At the PET-OMat-S (machine-learned potential) level, CsCl-type RhIn (Pm-3m) (+1.6% biaxial strain in the (110) plane, other dimensions held) shows a lowest zone-center optical phonon frequency (negative if imaginary) of 141.7 cm-1.

At the GW (G₀W₀@r2SCAN) level, Sr5AsP7 (Cm, monoclinic) shows a calculated direct band gap of 2.080 eV.

According to Stillinger-Weber (force field), Hg5Se4Te (R3m) (-1.2% uniaxial strain along [0001]) has a lowest zone-center optical phonon frequency (negative if imaginary) of 24.32 cm-1.

According to DD-RSH-CAM, CaIrO3-type MgGeO3 (biaxially strained by +2% in the (010) plane) has a calculated bandgap of 5.97 eV. As measured, unstrained MgGeO3 (Pbca) has an optical gap of 5.68 eV (polycrystal, 295 K, diffuse reflectance).

According to DFT-r2SCAN, the rubidium gold iodide Rb5AuI4 (I4/mmm, tetragonal) has a mean atomic volume of 49.2 Å³ per atom.

At the r2SCAN+SOC level, SiSe2F5 (C2/m, monoclinic) (+2.25% shear, axes [100] and [010]) shows a calculated bandgap of 0.00 eV.

According to DFT-PBEsol, Cd6S4SeTe (P3m1) has a formation enthalpy of -0.56 eV/atom.

At the PET-OMat-S (machine-learned potential) level, YCuP2 (I-4m2) shows an incompressibility of 98 GPa.

At the DFT-HSE06 level, the platinum indium silicide Pt6InSi (P4/mmm, tetragonal) shows an incompressibility of 237 GPa.

According to r2SCAN+D3(BJ), LiKSO4 (I-4, tetragonal) has a mean atomic volume of 15.5 Å³ per atom. When LiKSO4 (P63) is measured, the volume is 14.12 Å³/atom (diffraction).

At the r2SCAN-L level, the indium aluminum nitride In2AlN3 (I-4m2, tetragonal) (biaxially strained by +0.75% in the (001) plane) shows a mean atomic volume of 13.9 Å³ per atom.

At the r2SCAN+D3(BJ) level, ZrTiGeS6 (P3m1, trigonal) shows a hole eff. mass (directional harmonic avg.) of 0.280 mₑ.

At the HSE06+D3 level, In2Br5Cl (P1) shows a mean atomic volume of 31.9 Å³ per atom.

At the DFT-HSE06 level, epsilon-Ni3N shows a lowest zone-center optical phonon frequency (negative if imaginary) of 145.3 cm-1.

According to DFT-PBEsol, ordered ZnS0.5Te0.5 (P3m1, trigonal) has a mean atomic volume of 23.4 Å³ per atom.

At the r2SCAN+D4 level, ordered InAl0.5Ga0.5NSb (Pm, monoclinic) shows a mean atomic volume of 21.9 Å³ per atom.

According to TPSS, Mg2Cd3S5 (I-4m2) (on the lattice of Mg2Cd3Se5) has a calculated bandgap of 1.68 eV.

According to DFT-r2SCAN, CaRhSn5 intermetallic (P4/mmm, tetragonal) has an average DOS within approximately ±0.2 eV of the Fermi level of 0.326 states/eV per atom.

At the DFT-HSE06 level, ordered In0.5Ga0.5As0.25Sb0.75 (P-4m2, tetragonal) (remark: doubtful: the gap is so narrow that the bands may be inverted) shows a hole eff. mass (directional harmonic avg.) of 0.047 mₑ.

According to DFT-PBEsol, the scandium gallium nitride ScGa2N3 (Imm2, orthorhombic) has an electron effective mass m* of 0.30 mₑ.

At the DFT-r2SCAN level, TiS (Cmcm) shows a formation enthalpy of -1.61 eV/atom. Measurements on TiS (hexagonal, P63/mmc) find a formation enthalpy of -269 kJ/mol (298 K).

According to DFT-r2SCAN, ordered YSc0.5In0.5N2 (Cmmm, orthorhombic) (remark: doubtful) has a static dielectric constant of 92.5.

According to DFT-PBEsol, the potassium gallium hydride KGaH2 (Cmcm, orthorhombic) (remark: without LO-TO splitting) has a highest optical phonon frequency at Γ of 1606 cm-1.

According to DFT-r2SCAN, Al2B3N5 (I-4m2, tetragonal) (pressure: 8 GPa) has a lattice parameter along the a axis of 2.718 Å, a c lattice constant of 19.93 Å, a density of 3.529 g/cm^3, an average distance from each atom to its closest neighbor of 1.667 Å, a minimum first-shell coordination distance d_min of N of 1.608 Å and a largest N–ligand distance in the first coordination shell of 1.803 Å.

According to DFT-r2SCAN, Au2GaBS4 (I-4) (remark: doubtful) has a one-third of the trace of the high-frequency dielectric tensor of 9.017 and a polarization-averaged long-wavelength refractive index of 3.003.

At the DFT (LDA) level, Cu2ZnI2Cl2 (Cmm2, orthorhombic) shows a hole eff. mass (directional harmonic avg.) of 0.615 mₑ, a polycrystalline shear modulus in the Voigt-Reuss-Hill approximation of 14.43 GPa, a VRH Young's modulus of 38.17 GPa, a maximum zone-centre phonon frequency ω_max of the modelled cell of 278.4 cm-1, a Poisson's ratio (Voigt–Reuss–Hill average) of 0.323 and a polycrystalline longitudinal sound velocity of 3.296 km s⁻¹.

At the MACE-MPA-0 (machine-learned potential) level, Pb2HgO2Cl2 (C2/m, monoclinic) shows a formation enthalpy of -1.12 eV/atom.

According to DFT-PBEsol, YHfIr2 intermetallic (P4/mmm, tetragonal) has a mean atomic volume of 18.3 Å³ per atom.

At the DFT-HSE06 level, the titanium platinum nitride Ti3PtN (Pm-3m, cubic) shows a formation enthalpy of -1.37 eV/atom.

At the GFN1-xTB (tight binding) level, the gallium aluminum arsenide GaAl2As3 (I-4m2, tetragonal) (-2% [001] uniaxial strain) shows a strain energy of 1.275 meV per atom and a σ_uniaxial (tensile > 0) of -0.889 GPa.

According to DFT-r2SCAN, NiIn2 intermetallic (Fm-3m, cubic) has a formation enthalpy of -0.18 eV/atom.

According to AM05, Ag4Co (I4/m) has a magnetization M of 0.33 μB/atom.